Calculated properties

compound, symmetry, case, measured, theory, volume per atom [Å^3/atom]
loellingite iron diarsenide, -, at 5 GPa, FeAs2 (Pnnm) at ambient pressure: volume 15.19 Å³/atom (diffraction), rev-vdW-DF2, 14.9
delta′-niobium mononitride, -, -1% biaxial strain in the (0001) plane, unstrained NbN (P63/mmc): volume 10.55 Å³/atom (diffraction), GGA-PBEsol, 10.3
matlockite-type BaFI, P4/nmm, -, volume 28.74 Å³/atom (diffraction), GGA-PBEsol, 28.0
ordered LiBr₀.₅Cl₀.₅, "P4/mmm, No. 123", -, -, LAK, 18.9
zinc-blende GaSb, F-43m, -, -, LDA, 27.6
WC-type molybdenum monocarbide, -, -, -, SevenNet-0 (machine-learned potential), 10.5
PtZrGe, "F4̄3m, No. 216", -, "PtZrGe (Pnma): volume 16.91 Å³/atom (295 K, diffraction)", GGA-PBEsol, 19.2
tetragonal calcium acetylide, -, +0.5% uniaxial strain along [110], unstrained CaC2 (P-1): volume 16.32 Å³/atom (diffraction), r²SCAN, 16.1
Cu3VSe4, P-43m, -, -, r²SCAN, 21.8
CaSSe₄, "Cmcm, No. 63", -, -, GGA-PBEsol, 28.4
PtRh₃, "P6̄m2, No. 187", -, -, GGA-PBE, 14.5
rock-salt scandium monobismuthide, -, -, -, GGA-PBE, 27.4
ordered BeSe₀.₅S₀.₅, "P4̄m2, No. 115", -, -, GGA-PBE, 16.0
ordered Ga₀.₅Al₀.₅Sb, "P4̄m2, No. 115", -, -, GGA-PBEsol, 29.0
Nb₂Si₂CN, "P4mm, No. 99", -, -, GGA-PBEsol, 11.4
berndtite (tin(IV) sulfide), "P3̄m1, No. 164", -, -, SevenNet-l3i5+D3(BJ) (machine-learned potential), 22.6
NaNO2, Imm2, -0.5% biaxial strain in the (010) plane, "unstrained NaNO2 (Imm2): volume 13.00 Å³/atom (30 K, diffraction)", r²SCAN, 12.7
δ-titanium dihydride, "Fm3̄m, No. 225", at 3 GPa, TiH2 (Fm-3m) at ambient pressure: volume 7.25 Å³/atom (diffraction), MACE-MPA-0 (machine-learned potential), 7.0
Ni3Sn-type AlLa₃, -, -, -, GGA-PBEsol, 29.3
copper (Cu), "Fm3̄m, No. 225", +3% uniaxial strain along [111], unstrained Cu (Fm-3m): volume 11.60 Å³/atom (diffraction), EAM (force field), 12.0
BaLiSb, "P6₃/mmc, No. 194", -, "volume 31.22 Å³/atom (293 K, diffraction)", GGA-PBEsol, 30.7
zinc-blende boron monophosphide, "F4̄3m, No. 216", +0.8% uniaxial strain along [001], unstrained BP (F-43m): volume 11.68 Å³/atom (diffraction), GGA-PBEsol, 11.6
AlB2-type niobium diboride, -, at 2 GPa, -, GGA-PBE, 9.2
Al₃NP₂, "P3m1, No. 156", +0.8% biaxial strain in the (11-20) plane, -, GGA-PBEsol, 17.0
AgZr₂, "I4/mmm, No. 139", -, volume 21.08 Å³/atom (diffraction), AM05, 20.6
AlCoRhNb, "P4mm, No. 99", -, -, MACE-MPA-0 (machine-learned potential), 14.0
boron nitride (BN), "P6̄m2, No. 187", at 1.5 GPa, BN (F-43m) at ambient pressure: volume 5.91 Å³/atom (diffraction), r²SCAN+rVV10, 8.5
Mg₃NF₃, "Pm3̄m, No. 221", -, volume 10.71 Å³/atom (diffraction), LDA, 10.3
Sr2TeO, P4/mmm, -, -, GGA-PBEsol, 28.4
VCr3, Fm-3m, -, -, GGA-PBEsol, 11.5
TiCd, P4/nmm, +2% biaxial strain in the (001) plane, unstrained TiCd (P4/nmm): volume 18.88 Å³/atom (diffraction), vdW-DF-C09, 18.5
LiCu2, P6/mmm, -, -, PBE+D3(BJ), 12.0